compound; space group; experimental value; functional; calculated band gap Eg [eV]
SrHfSb2; R-3m; -; r2SCAN; 0.00
Ga2GeSe; I-42d; -; HSE06; 1.28
Na3LiWO5; P-1; -; an optimally tuned hybrid with spin-orbit coupling; 6.09
Sr16Ge7VO32; P1; -; r2SCANh; 2.06
Ba7PbTa32O88; P312; -; HSE06; 4.30
AgBi3S5; C2/m; band gap = 0.6 eV (polycrystal, 295 K, diffuse reflectance absorption edge); HSE06; 1.16
NaSnN; P63mc; -; HSE06; 1.79
ordered Ba0.5Ca0.5TiO3; Amm2; -; r2SCAN; 2.50
mitrofanovite Pt3Te4; -; band gap = 0 eV (trigonal layered mitrofanovite, metallic, no gap); r2SCAN+rVV10; 0.00
CaMn8O16; Pc; -; r2SCAN+U; 0.59
HgBeSe2; I-42d; -; DD-RSH-CAM with spin-orbit coupling; 2.10
ordered AgIn0.5Ga0.5TeSe; C2; -; HSE06; 1.11